Compound  Space group  System  Functional  Remark  Result  experiment
Ti2Au2C (11-20) surface  R-3m, no. 166  10.6 Å slab  DFT-PBEsol  -  surface energy 2.05 J/m2  -
Ba2HgAsSb  P21/m, no. 11  -  HSE12s  -  theoretical smallest direct gap 0.754 eV  -
PoSe3  Im-3m, no. 229  -  RPA@r²SCAN  -  energy of formation 0.20 eV/atom  -
Sn8Ge2S9Se  P1, no. 1  neutral Sn on the Ge site (SnGe) (next to 5 S and 1 Se), calculated in a cell of 40 atoms  HSE12  doubtful: the k-points may have missed a band edge, or a crossing of bands  theoretical gap between filled and empty levels 0.198 eV  -
ZrCr2Al4 (101) surface  I4/mmm, no. 139  3.9 Å slab  DFT-PBEsol  -  work function 4.40 eV  -
PaCl4  I41/amd  (001) surface, 9.4 Å film  PET-OMat-S (machine-learned potential)  -  surface energy 0.07 J/m2  -
SnBr2  P-3m1, no. 164  2D sheet, 2-layer  r²SCAN+rVV10  -  electron affinity 4.19 eV  -
Pb3Zn2S5  C2/m  (010) surface, 8.2 Å film  r²SCAN+rVV10  -  ionization energy 5.17 eV  -
NiCuAl3  R3m, no. 160  -  N12  -  density of states within about 0.4 eV of the Fermi level 0.363 states/eV per atom  -
YFeAl4  Pmma  (001) surface, 20.0 Å film  mBEEF  -  work function 3.73 eV  -
Mg2MnBr6  P-31m, no. 162  -  PBEsol+DMFT  -  largest lasting moment of a d shell in the paramagnet 4.867 μB; largest instantaneous moment of a d shell 4.880 μB  -
HfSbSe4  C2/m, no. 12  neutral Hf vacancy (VHf), calculated in a cell of 36 atoms  HSE06+D3(BJ)  -  density of states within about 0.4 eV of the Fermi level 0.346 states/eV per atom  -
La2Ir2Ni (100) surface  Immm, no. 71  8.5 Å slab  r²SCAN+rVV10  -  work function 2.79 eV  -
Ti2MoBi  P4/mmm  neutral Bi vacancy, 32-atom cell  DFT-r2SCAN  -  density of states within about 0.4 eV of the Fermi level 0.659 states/eV per atom  -
RuRh4 (10-11) surface  R-3m, no. 166  6.9 Å slab  r²SCAN+SOC  -  density of states within about 0.2 eV of the Fermi level 1.392 states/eV per atom  -
ordered W0.5Mo0.5Pd2  P4/mmm, no. 123  -  r²SCAN-L  -  density of states within about 0.2 eV of the Fermi level 0.784 states/eV per atom  -
PtNi3Al4  I4/mmm, no. 139  Sn-for-Al substitution (SnAl), site fraction 1/16  DFT-r2SCAN  -  substitution energy 1.90 eV  -
YSiTe3  P-31m, no. 162  2D sheet, 2-layer  LDA+SOC  -  mean electron mass 0.37 m_e  -
RuCo2CuAl4  I4/mmm  (100) surface, 5.9 Å film  DFT-PBEsol  -  density of states within about 0.2 eV of the Fermi level 0.674 states/eV per atom; spin polarisation near the Fermi level -5.60 %; largest spin moment on one atom 0.601 μB  -
Ag5InSn  C2/c  neutral Sn-on-In antisite, 28-atom cell  DFT-r2SCAN  -  mean outward shift of the defect site's first shell of neighbours 0.016 Å; largest shift of a host atom 0.038 Å  -
NbNi2Sn (110) surface  Fm-3m, no. 225  10.8 Å slab  r²SCAN+rVV10  -  surface energy 1.75 J/m2  -
TiPt4 (001) surface  Imma, no. 74  14.0 Å slab  vdW-DF-cx  -  work function 4.74 eV  -
Pb3SnS4  Amm2, no. 38  neutral Sn on the S site (SnS) (next to 5 Pb), calculated in a cell of 24 atoms  DFT-HSE06  -  theoretical widest gap near the Fermi level 0.208 eV; theoretical gap between filled and empty levels 0.000 eV; net spin moment of the cell 2 μB; largest spin moment on one atom 0.448 μB  -
Fe5Pt2Ni5  C2/m, no. 12  -  MACE-MPA-0 (machine-learned potential)  -  bulk modulus 198 GPa  -
Au2CuIn (100) surface  I4/mmm, no. 139  4.2 Å slab  DFT-r2SCAN  -  mean distance to the nearest neighbour 2.695 Å; distance between the film's outermost nuclei 3.152 Å; shortest distance between two atoms 2.628 Å  -
AgCl  P42/mnm  (110) surface, 17.5 Å film  HISS  doubtful: the cells may differ in a second way, such as a distortion that only some of them made, so their differences needn't come from the stated change  theoretical band gap 3.57 eV  bulk AgCl (Fm-3m): band gap 3.0 eV
Sc2CrC2 (001) surface  C2/m, no. 12  16.5 Å slab  DFT-PBEsol  -  density of states within about 0.2 eV of the Fermi level 0.622 states/eV per atom  -
TaNbN (10-10) surface  P-3m1, no. 164  10.7 Å slab  DFT-HSE06  -  density of states within about 0.2 eV of the Fermi level 0.504 states/eV per atom  -
Sc6PtSn2  P31m, no. 157  Ga-for-Sn substitution (GaSn), site fraction 1/12  DFT-HSE06  -  density of states within about 0.4 eV of the Fermi level 0.779 states/eV per atom  -
La2Pd3ZnGe4  C222, no. 21  -  DFT-PBEsol  -  density of states within about 0.4 eV of the Fermi level 0.418 states/eV per atom  -
YCuZn  P-62m, no. 189  -  DFT-PBEsol  -  density of states within about 0.2 eV of the Fermi level 0.689 states/eV per atom; shear modulus (Hill average) 34.56 GPa; Young's modulus (Hill average) 91.58 GPa; elastic constant C11 124.6 GPa; elastic constant C12 57.91 GPa; elastic constant C13 76.77 GPa  -
Cs2PtH4  P42/mnm, no. 136  Cu-for-Pt substitution (CuPt), site fraction 1/4  DFT-r2SCAN  -  lattice constant a 6.161 Å; lattice constant c 8.815 Å; mean distance from the doped site to its 4 nearest neighbours 1.615 Å; change in volume per atom -0.678 %  -